Formula, Symmetry, System, expt., Functional, Remark, Result
orthorhombic AlOCl, Pmmn, -, volume = 16.71 Å³/atom (diffraction), PET-OMat-S+D3(BJ) (machine-learned potential), -, cell volume per atom 14.9 A^3/atom
monoclinic Sr3CaAu4As4, C2/m, -, -, SevenNet-l3i5 (machine-learned potential), -, ΔE_f -0.92 eV atom⁻¹
LiCuInAlTe4, I-4, -, -, PET-MAD-S 1.6+D3(BJ) (machine-learned potential), -, cell volume per atom 29.3 A^3/atom
orthorhombic CsRbLi2I4, Imm2, "+2% biaxial strain in the (100) plane, other dimensions held", -, HSE, -, computed lowest direct bandgap 4.579 eV
tetragonal NbNi4Al5, P4/mmm, -, -, DFT-LDA, -, ΔE_f -0.64 eV atom⁻¹
orthorhombic NaAgSe, Cmme, -, -, PET-MAD-S 1.6+D3(BJ) (machine-learned potential), doubtful: it relaxed to a cell whose proportions differ from the given one's by over 8%, shear modulus (VRH average) 6.28 GPa; Young's modulus E in the Hill approximation 17.44 GPa; Poisson's ratio ν_H in the Hill approximation 0.390; longitudinal sound speed in the polycrystalline material 2.798 km s⁻¹; transverse acoustic velocity v_T in polycrystalline form 1.189 km s⁻¹; Debye characteristic temperature from elastic data 134.8 K
monoclinic CaTeO4, P2/c, on the lattice of CaWO4, -, GW (G₀W₀@HSE06), -, computed lowest direct bandgap 5.282 eV
tetragonal Ca2LaNbO6, I4/m, -, -, GGA-PBEsol, -, ΔE_f -2.97 eV atom⁻¹